Simulation summary

Within BLYP+U, PuCl3 (P63/m) (+4.5% biaxial strain in the (0001) plane, other dimensions held) is found to have a magnetization M of 1.25 μ_B/atom.
Within PET-OMat-S (machine-learned potential), LaGeN2F (Cmcm, no. 63) (-1.6% uniaxial strain along [100]) (remark: without LO-TO splitting) is found to have a highest Γ-point phonon frequency of 925 cm-1.
Within r²SCAN, SnGeTe4 (P-42c) (remark: doubtful: it relaxed to a cell whose proportions differ from the given one's by over 8%) is found to have an enthalpy of formation of -0.09 eV per atom.
Within HSE06, beta-tungsten monoboride (Cmcm, no. 63) is found to have a mean atomic volume of 10.3 Å³ per atom. When WB (I41/amd) is measured, the volume is 10.27 Å³/atom (diffraction).
Within HSE06, SbSe5 (P2/m, no. 10) is found to have an enthalpy of formation of 0.07 eV per atom.
V4ZnAlC2 (P-6m2, no. 187) was studied in PET-OMat-S (machine-learned potential), where its C44 equals 113.7 GPa, its Poisson's ratio (Voigt–Reuss–Hill average) equals 0.220, its polycrystalline longitudinal sound velocity equals 7.325 km s⁻¹, its isotropic aggregate VS equals 4.389 km s⁻¹ and its Debye temperature (elastic) equals 631.0 K.
Within r²SCAN, Ca3LaFe4C4 (I4mm, no. 107) is found to have a crystallographic density Dx of 4.503 g/cm3, a mean nearest-neighbour distance of 2.236 angstrom, a lattice constant a of 4.887 angstrom, a c-axis length of 16.38 angstrom, a mean separation ⟨d⟩ between calcium and its 13 closest neighbors of 3.109 angstrom and a mean separation ⟨d⟩ between lanthanum and its 13 closest neighbors of 3.082 angstrom.
Within PBEsol, CsPbCl3 (caesium lead chloride) (Cmcm, no. 63) is found to have an enthalpy of formation of -1.56 eV per atom.
SiWO5 (Amm2) was studied in PET-OMat-S (machine-learned potential), where its wavenumber of the lowest-lying optical phonon at the Brillouin zone centre (negative if imaginary) equals 66.68 cm-1.
CuAg (I41/amd) was studied in LDA, where its enthalpy of formation equals 0.13 eV per atom.
Ba2Ag6SnPb (Amm2, no. 38) was studied in HSE06 (remark: doubtful: the cell and its end members may not have kept one structure), where its excess enthalpy over a mechanical mixture of I4mm BaAg3Sn and I4mm BaAg3Pb equals -0.931 meV per atom.
HfZr2Ru3 (P4/mmm, no. 123) was studied in LDA, where its DOS near EF (about ±0.2 eV) equals 0.308 states/eV per atom.